Computed values

Crystal & Symmetry & System & experiment & Method & Result \\
\hline
Ga$_2$AsSb & P3m1, #156 & - & - & PBEsol & elastic stiffness coefficient c$_{44}$ 30.64 GPa; Poisson's ratio (Voigt–Reuss–Hill average) 0.251; empirically predicted hardness H$_V$ 5.265 GPa; longitudinal acoustic velocity (polycrystalline average) 4.386 km/s; polycrystalline transverse sound velocity 2.529 km/s; Debye temperature from elastic constants 283.7 K \\
Al$_2$NP & P3m1, #156 & - & - & PBE & elastic stiffness coefficient c$_{44}$ 51.90 GPa \\
TaNb$_6$P$_7$ & R-3m, #166 & - & - & PET-MAD-S 1.6 (machine-learned potential) & elastic stiffness coefficient c$_{44}$ 74.37 GPa \\
TiMoC & R3m, #160 & - & - & SevenNet-0 (machine-learned potential) & elastic stiffness coefficient c$_{44}$ 72.89 GPa; Poisson's ratio (Voigt–Reuss–Hill average) 0.295; longitudinal acoustic velocity (polycrystalline average) 6.451 km/s; polycrystalline transverse sound velocity 3.479 km/s; Debye temperature from elastic constants 495.3 K \\
Ta2VC3 & P-3m1 & - & - & PET-OMat-S (machine-learned potential) & elastic stiffness coefficient c$_{44}$ 216.3 GPa \\
Ga$_6$Al$_2$P$_7$As & P3m1, #156 & - & - & GFN1-xTB (tight binding) & elastic stiffness coefficient c$_{44}$ 29.91 GPa; Poisson's ratio (Voigt–Reuss–Hill average) 0.270; empirically predicted hardness H$_V$ 5.568 GPa; longitudinal acoustic velocity (polycrystalline average) 5.735 km/s; polycrystalline transverse sound velocity 3.221 km/s; Debye temperature from elastic constants 379.1 K \\
Ga$_5$Sc$_3$N$_8$ & P3m1, #156 & - & - & PET-OMat-S (machine-learned potential) & elastic stiffness coefficient c$_{44}$ 52.40 GPa; Poisson's ratio (Voigt–Reuss–Hill average) 0.304; longitudinal acoustic velocity (polycrystalline average) 7.051 km/s; polycrystalline transverse sound velocity 3.738 km/s; Debye temperature from elastic constants 530.8 K \\
B4 MgO & - & with the lattice vectors of ZnO & unstrained MgO (Fm-3m): Debye temperature = 946 K (limit as T approaches 0 K); unstrained MgO (periclase, Fm-3m): longitudinal speed of sound = 9.68 km/s; unstrained MgO (rock salt, Fm-3m): Poisson's ratio = 0.18 (293 K), transverse speed of sound = 6.05 km/s (polycrystal) & CHGNet 0.3.0 (machine-learned potential) & elastic stiffness coefficient c$_{44}$ 34.46 GPa; Poisson's ratio (Voigt–Reuss–Hill average) 0.337; longitudinal acoustic velocity (polycrystalline average) 6.996 km/s; polycrystalline transverse sound velocity 3.473 km/s; Debye temperature from elastic constants 501.3 K \\
In$_4$Se$_3$S & P3m1, #156 & - & - & PET-OMat-S+D3(BJ) (machine-learned potential) & elastic stiffness coefficient c$_{44}$ 4.61 GPa \\
GaTaO$_4$ & P3$_1$21, #152 & - & - & MACE-MPA-0 (machine-learned potential) & elastic stiffness coefficient c$_{44}$ 9.24 GPa; Poisson's ratio (Voigt–Reuss–Hill average) 0.217; longitudinal acoustic velocity (polycrystalline average) 2.378 km/s; polycrystalline transverse sound velocity 1.430 km/s; Debye temperature from elastic constants 178.8 K \\
YGaN2 & P3m1 & - & - & MACE-MPA-0 (machine-learned potential) & elastic stiffness coefficient c$_{44}$ 41.47 GPa; Poisson's ratio (Voigt–Reuss–Hill average) 0.337; longitudinal acoustic velocity (polycrystalline average) 5.324 km/s; polycrystalline transverse sound velocity 2.643 km/s; Debye temperature from elastic constants 355.4 K \\
TaNb$_2$WB$_4$ & R3m, #160 & - & - & PET-OMAD-S (machine-learned potential) & elastic stiffness coefficient c$_{44}$ 182.9 GPa \\
rock-salt HfN & - & - & C44 = 150 GPa (rock salt), Poisson's ratio = 0.25 (cubic), Debye temperature = 291 K (NaCl type, 298 K, diffraction, X-ray Debye-Waller factors) & optB88-vdW & elastic stiffness coefficient c$_{44}$ 109.8 GPa; Poisson's ratio (Voigt–Reuss–Hill average) 0.266; longitudinal acoustic velocity (polycrystalline average) 5.882 km/s; polycrystalline transverse sound velocity 3.320 km/s; Debye temperature from elastic constants 486.9 K \\
chalcopyrite AgGaSe$_2$ & I-42d, #122 & - & C44 = 21.2 GPa (inelastic neutron scattering), Debye temperature = 156 K (chalcopyrite) & PET-OMat-S (machine-learned potential) & elastic stiffness coefficient c$_{44}$ 22.70 GPa; Poisson's ratio (Voigt–Reuss–Hill average) 0.338; longitudinal acoustic velocity (polycrystalline average) 3.713 km/s; polycrystalline transverse sound velocity 1.837 km/s; Debye temperature from elastic constants 207.8 K \\
MnFePt & P3m1, #156 & - & - & SevenNet-0 (machine-learned potential) & elastic stiffness coefficient c$_{44}$ 53.61 GPa; Poisson's ratio (Voigt–Reuss–Hill average) 0.346; longitudinal acoustic velocity (polycrystalline average) 5.224 km/s; polycrystalline transverse sound velocity 2.534 km/s; Debye temperature from elastic constants 364.0 K \\
LaAl7N8 & P4/mmm & - & - & PET-OMat-S (machine-learned potential) & elastic stiffness coefficient c$_{44}$ 29.14 GPa \\
Ga2AlP3 & P3m1 & - & - & SevenNet-0 (machine-learned potential) & elastic stiffness coefficient c$_{44}$ 25.61 GPa; Poisson's ratio (Voigt–Reuss–Hill average) 0.331; empirically predicted hardness H$_V$ 4.310 GPa; longitudinal acoustic velocity (polycrystalline average) 5.730 km/s; polycrystalline transverse sound velocity 2.881 km/s; Debye temperature from elastic constants 349.4 K \\
CdZn$_4$O$_5$ & R3m, #160 & - & - & MACE-MPA-0 (machine-learned potential) & elastic stiffness coefficient c$_{44}$ 26.58 GPa; Poisson's ratio (Voigt–Reuss–Hill average) 0.367; longitudinal acoustic velocity (polycrystalline average) 5.309 km/s; polycrystalline transverse sound velocity 2.433 km/s; Debye temperature from elastic constants 345.0 K \\
Ti$_3$SiS$_8$ & R-3m, #166 & - & - & PET-OMAD-S (machine-learned potential) & elastic stiffness coefficient c$_{44}$ 26.64 GPa; Poisson's ratio (Voigt–Reuss–Hill average) 0.249; longitudinal acoustic velocity (polycrystalline average) 5.396 km/s; polycrystalline transverse sound velocity 3.120 km/s; Debye temperature from elastic constants 390.6 K \\
ZrNbH4 & R-3m & - & - & PET-OMat-S (machine-learned potential) & elastic stiffness coefficient c$_{44}$ 31.61 GPa \\
Fe2Co2Ni & R3m & - & - & MACE-MPA-0 (machine-learned potential) & elastic stiffness coefficient c$_{44}$ 43.23 GPa; Poisson's ratio (Voigt–Reuss–Hill average) 0.363; longitudinal acoustic velocity (polycrystalline average) 5.147 km/s; polycrystalline transverse sound velocity 2.386 km/s; Debye temperature from elastic constants 355.0 K \\
CuZnO$_2$ & P3m1, #156 & - & - & SevenNet-0 (machine-learned potential) & elastic stiffness coefficient c$_{44}$ 21.86 GPa; Poisson's ratio (Voigt–Reuss–Hill average) 0.413; longitudinal acoustic velocity (polycrystalline average) 5.264 km/s; polycrystalline transverse sound velocity 2.023 km/s; Debye temperature from elastic constants 297.9 K \\
MoRu$_2$Co & P-6m2, #187 & - & - & MACE-MPA-0 (machine-learned potential) & elastic stiffness coefficient c$_{44}$ 93.14 GPa; Poisson's ratio (Voigt–Reuss–Hill average) 0.335; longitudinal acoustic velocity (polycrystalline average) 6.261 km/s; polycrystalline transverse sound velocity 3.119 km/s; Debye temperature from elastic constants 436.8 K \\
cubic perovskite BaZrO$_3$ & - & - & Poisson's ratio = 0.31, Debye temperature = 544 K (from elastic constants, ultrasonic pulse echo) & PBE & elastic stiffness coefficient c$_{44}$ 87.50 GPa; Poisson's ratio (Voigt–Reuss–Hill average) 0.238; longitudinal acoustic velocity (polycrystalline average) 6.773 km/s; polycrystalline transverse sound velocity 3.971 km/s; Debye temperature from elastic constants 527.5 K \\
AsPSeTe$_2$ & R3m, #160 & - & - & PET-OMAD-S+D3(BJ) (machine-learned potential) & elastic stiffness coefficient c$_{44}$ 32.58 GPa; Poisson's ratio (Voigt–Reuss–Hill average) 0.301; longitudinal acoustic velocity (polycrystalline average) 3.757 km/s; polycrystalline transverse sound velocity 2.004 km/s; Debye temperature from elastic constants 234.5 K \\
Pd$_6$Ge$_2$Si & P-6, #174 & - & - & PET-OMat-S (machine-learned potential) & elastic stiffness coefficient c$_{44}$ 70.41 GPa; Poisson's ratio (Voigt–Reuss–Hill average) 0.371; longitudinal acoustic velocity (polycrystalline average) 4.558 km/s; polycrystalline transverse sound velocity 2.062 km/s; Debye temperature from elastic constants 279.8 K \\
Mn$_2$Ni$_4$ZnSi & R-3m, #166 & - & - & SevenNet-l3i5 (machine-learned potential) & elastic stiffness coefficient c$_{44}$ 38.02 GPa \\
SrMg4Hf & P-6m2 & - & - & SevenNet-l3i5 (machine-learned potential) & elastic stiffness coefficient c$_{44}$ 13.11 GPa \\
In$_2$GaP$_3$ & P3m1, #156 & with the lattice vectors of In$_2$GaAs$_3$ & - & PBEsol & elastic stiffness coefficient c$_{44}$ 30.34 GPa \\
LaZn & Pm-3m, #221 & - & - & PBE & elastic stiffness coefficient c$_{44}$ 34.80 GPa; Poisson's ratio (Voigt–Reuss–Hill average) 0.268; longitudinal acoustic velocity (polycrystalline average) 3.580 km/s; polycrystalline transverse sound velocity 2.016 km/s; Debye temperature from elastic constants 223.3 K \\
In$_2$Al$_3$P$_4$As & R3m, #160 & - & - & GFN1-xTB (tight binding) & elastic stiffness coefficient c$_{44}$ 21.74 GPa; Poisson's ratio (Voigt–Reuss–Hill average) 0.323; empirically predicted hardness H$_V$ 4.048 GPa; longitudinal acoustic velocity (polycrystalline average) 5.322 km/s; polycrystalline transverse sound velocity 2.721 km/s; Debye temperature from elastic constants 317.5 K \\
Hg$_5$S$_3$Se$_2$ & R3m, #160 & - & - & MACE-MPA-0 (machine-learned potential) & elastic stiffness coefficient c$_{44}$ 11.52 GPa \\